Benchmark for CePt3B (P4mm)

Band gap
- calculated, PBE: 0.00 eV
- calculated, r2SCAN: 0.00 eV
- expt.: 0 eV (a metal, no gap)

Bulk modulus
- calculated, r2SCAN: 177 GPa
- calculated, PBE: 174 GPa
- expt.: 155 GPa (synchrotron powder XRD in a diamond anvil cell with He)